DFT results

| Crystal | Space group | Case | Theory | Remark | Result | expt. |
|---|---|---|---|---|---|---|
| NbNiIr(210) | Pnma | without spin polarization | r²SCAN | - | surface energy per unit area 2.38 J m-2 | - |
| TaNb6Al(101) | I4/mmm | - | r²SCAN | - | surface energy per unit area 2.27 J m-2 | - |
| K2Sr6Cd7Ge39(3-2-12) | R3 | - | r²SCAN+rVV10 | perhaps lowered by a distortion | surface energy per unit area 0.80 J m-2 | - |
| Sr6Ni5O15 | P321 | - | r²SCAN+U | the magnetic order is undecided | magnetic moment 0.08 Bohr magnetons per atom | - |
| Ba2ErCl7 | P21/c | - | HSE06 | 4f levels left out | computed smallest direct band-gap energy Eg,dir 6.39 eV; computed energy gap including spin-orbit interaction 6.27 eV | - |
| PbGe2I6 | R-3 | - | r²SCAN+rVV10 | - | cell volume per atom 37.8 Å³ per atom | - |
| L11 CoPt | R-3m | - | r²SCAN | - | max. atomic moment 2.09 Bohr magnetons; magnetization 0.97 T; unsigned degree of spin polarisation at EF 62 %; magnetic energy difference ΔE = E_other − EFM (lowest-energy other order) 112 meV per magnetic atom | CoPt (CuAuI type, P4/mmm): ordered moment 1.6 μB (for Co, ordered); CoPt (L1_0, P4/mmm): saturation magnetisation 0.99 T (298 K) |
| Rb3AgAu3 | Cmcm | - | r²SCAN+rVV10 | - | magnetic moment 0.00 Bohr magnetons per atom | - |
| GeO2 | P2/m | - | HSE06 | - | cell volume per atom 9.7 Å³ per atom | GeO2 (P42/mnm): volume 9.26 Å³/atom (diffraction) |
| VO(PO4) | P4/n | - | HSE06 | - | computed band gap 3.65 eV | - |
| Ga7AlSb4As4 | P2 | - | r²SCAN+rVV10 | - | computed band gap 0.85 eV | - |
| Sc4Mo5C9 | P63/mmc | - | r²SCAN | - | computed band gap 0.00 eV | - |
| FeGeO3(OH) | Pm | - | r²SCAN+U | - | max. atomic moment 3.95 Bohr magnetons; magnetization 0.00 T; magnetic energy difference ΔE = E_other − EFM (lowest-energy other order) -25 meV per magnetic atom | - |
| PtHfS4 | P2/m | - | r²SCAN+rVV10 | - | enthalpy of formation -1.03 eV per atom | - |
| AlB2 (aluminum diboride) | P6/mmm | - | r²SCAN, quasi-harmonic to first order | - | r2SCAN-calculated average linear thermal expansivity at T = 300 K 10.3 10⁻⁶/K; r2SCAN average linear TEC in the range 300–1000 K 13.0 10⁻⁶/K; average Grüneisen parameter at 300 K (r2SCAN) 1.78; thermal pressure coefficient αK_T at 300 K calculated with r²SCAN 5.54 MPa/K | - |
| KBaBiCdO6 | F-43m | - | r²SCAN+rVV10 | - | magnetic moment 0.19 Bohr magnetons per atom | - |
| Au3AsS3 | P-3m1 | - | strained cells' stresses (r²SCAN+rVV10) | - | longitudinal modulus CL as entered in AMSET 23 GPa | - |
| FeTaTe3 | P21/m | - | r²SCAN+rVV10 | - | bulk modulus B0 29 GPa | - |
| B-vanadium pentoxide | C2/c | - | r²SCAN+rVV10 | - | magnetic moment 0.00 Bohr magnetons per atom | - |
| Ta5NbC3 | P31m | - | r²SCAN | - | computed band gap 0.00 eV | - |
| Al3Ge2As3 | R3m | - | r²SCAN | - | cell volume per atom 23.0 Å³ per atom | - |
| InGa2AlBi2Sb2 | R3m | - | r²SCAN | - | enthalpy of formation -0.13 eV per atom | - |
| CsHgF4 | C2/c | - | r²SCAN+rVV10 | - | lowest optical phonon frequency 40 cm-1 | - |
| Tl4Al3Ge3O12F | P-43n | - | r²SCAN | - | theoretical density 5.26 g cm⁻³; decomposition energy ΔEd (compound minus competing phases) 19 meV per atom; crystal binding energy relative to isolated atoms 4.98 eV per atom | - |
| AgAlSe2 (silver aluminum selenide) | Pna21 | - | r²SCAN+rVV10 | - | bulk modulus B0 61 GPa | - |
| layered lithium cobalt oxide | - | temperature: 300, mass of: Li, mass: 108.0 | Boltzmann equation in r²SCAN+U, with Li's mass set to 108 | - | Tr(κph)/3 at T = 300 K from the phonon Boltzmann equation at the r2SCAN+U level, with one atomic species assigned a different mass 24.28 W/(m·K); κL along the highest-κL direction with one element's mass modified (BTE, r²SCAN+U, 300 K) 34.09 W/(m·K); lowest directional κL at 300 K (r2SCAN+U, phonon BTE, one element's mass altered) 4.65 W/(m·K); lattice thermal conductivity anisotropy ratio κ_max/κ_min at 300 K (BTE, r2SCAN+U, one element's mass changed) 7.33; average isotopically pure lattice thermal conductivity at 300 K (BTE, r2SCAN+U, atomic mass of one element modified) 24.44 W/(m·K); mean phonon Γ/ω at 300 K (r2SCAN+U BTE, atomic mass of one species altered) 1.40 % | - |
| ScSnTe(111) | P4/nmm | - | r²SCAN | - | surface energy per unit area 0.50 J m-2 | - |
| ScGeS3 | P-31m | - | r²SCAN+rVV10 | - | lightest principal electron mass 0.84 mₑ; effective electron mass mn* in the direction of largest mass 4.43 mₑ; energy separation to the next conduction band at the CBM 0.97 eV; smallest splitting between the lowest and next conduction bands near the conduction band minimum 0.82 eV; abs(Ec↑ − Ec↓) 0.00 eV; hole effective mass in the lightest direction 1.18 mₑ | - |
| MnGeO4 | Pmn21 | - | r²SCAN | - | enthalpy of formation -1.91 eV per atom | - |
| TiTaO4 | Cmm2 | - | r²SCAN | - | cell volume per atom 11.3 Å³ per atom | - |
| Y4ZrRu2N | C2/c | - | r²SCAN | - | cell volume per atom 21.2 Å³ per atom | - |
| Rb4Re2O9 | P21 | - | r²SCAN0 | - | cell volume per atom 20.1 Å³ per atom | - |